DFT results

Formula  Space group  Theory  Theoretical band gap E$_g$ [eV]  observed
hP16-B$_3$W  P6$_3$/mmc  DFT (PBE)  0.00  -
K2PtI6  R-3  HSE06 hybrid DFT  1.44  K2PtI6 (P4/mnc): optical gap 1.36 eV (powder)
Au$_3$CsO$_2$  P$\bar{3}$m1  HSE06 hybrid DFT  3.00  -
ordered Rb$_{0.5}$Li$_{0.5}$SbO$_3$  P$\bar{3}$1m  r2SCAN meta-GGA  3.78  -
BeNi$_4$V  P4/nmm  r2SCAN meta-GGA  0.00  -
BiBrO  Pnma  r²SCAN+rVV10  3.08  BiBrO (matlockite (PbFCl type), P4/nmm): band gap 2.8 eV (approximate)
Li2SrAs2  P21/m  r²SCAN+rVV10  0.00  -
F$_6$HfMg  P312  r²SCAN0  10.76  -
Ba$_2$INaO$_6$  Fm$\bar{3}$m  HSE06 hybrid DFT  4.56  -
NaO$_6$SbTe  P2$_1$  HSE06 hybrid DFT  2.76  -
LiClO$_4$·H$_2$O  P1  DD-RSH-CAM  11.99  -
Li$_2$NaSb$_2$Y  P6$_3$/mmc  HSE06 hybrid DFT  0.50  -
CaI$_4$SiSr$_3$  C2/m  HSE06 hybrid DFT  0.76  -
half-Heusler AsLiMg  -  r²SCANh  2.19  -
AgKO  I4/mmm  HSE06 hybrid DFT  2.89  -
CsMnO$_2$  I$\bar{4}$2d  r²SCAN+U  0.00  -